Lattice constant c: calculated and measured

DyFe4Ge2 (P42/mnm). Calculations give 3.801 Å with DFT-PBE. Measurements give 3.866 Å (polycrystal, 295 K, powder X-ray diffraction) and 3.865 Å (ZrFe4Si2 type).

SrFeO2 (P4/mmm). Calculations give 3.475 Å with DFT-PBEsol. In the lab it is 3.475 Å (diffraction).

ReGaSi (P4/nmm). Calculations give 8.025 Å with DFT (r2SCAN). In the lab it is 8.054 Å (primitive tetragonal, ordered MoSi2-related, single crystal, 300 K, single-crystal X-ray diffraction).

ScV6Sn6 (P6/mmm). Calculations give 9.247 Å with DFT-PBE. Measurements give 9.172 Å (295 K, powder X-ray diffraction) and 9.199 Å (single crystal, 295 K, single-crystal X-ray diffraction).

BaVS3 (P63/mmc). Calculations give 5.572 Å with DFT-PBEsol. Measurements give 5.619 Å (diffraction) and 5.61 Å (hexagonal, 298 K).

OsAl2 (I4/mmm). Calculations give 8.296 Å with PBE0, 8.296 Å with DFT-PBEsol, 8.308 Å with optB86b-vdW, 8.304 Å with DFT (r2SCAN) and 8.286 Å with hybrid DFT (HSE06). In the lab it is 8.302 Å (MoSi2 type).

CsMnBr3 (P63/mmc). Calculations give 6.514 Å with DFT-PBE, 6.469 Å with DFT (r2SCAN), 6.567 Å with PBE0, 6.39 Å with optB88-vdW and 6.422 Å with AM05. Experiment gives 6.519 Å (CsNiCl3 type) and 6.52 Å (CsNiCl3 type).

KLaO2 (R-3m). Calculations give 18.53 Å with DFT-PBEsol, 18.89 Å with DFT-PBE and 18.14 Å with DFT (LDA). Measurements give 18.71 Å (α-NaFeO2 type, X-ray powder diffraction).

ilmenite MgTiO3. Calculations give 13.87 Å with PBE0, 13.87 Å with hybrid DFT (HSE06), 14.03 Å with DFT-PBE, 13.69 Å with DFT (LDA) and 13.85 Å with DFT-PBEsol. Experiment gives 13.905 Å (geikielite, powder, 298 K, after cooling from 890 C, X-ray diffraction) and 13.903 Å (diffraction).

SrPdGe3 (I4mm). Calculations give 10.22 Å with DFT (r2SCAN) and 10.15 Å with DFT-PBEsol. Experiment gives 10.286 Å (BaNiSn3 type, powder, X-ray Rietveld refinement) and 10.286 Å (X-ray powder diffraction).

CaAs (P-62m). Calculations give 5.926 Å with DFT (r2SCAN). Experiment gives 5.921 Å (diffraction).

Hf2Cd (I4/mmm). Calculations give 13.52 Å with DFT-PBEsol and 13.75 Å with DFT-PBE. In the lab it is 11.88 Å (MoSi2 type).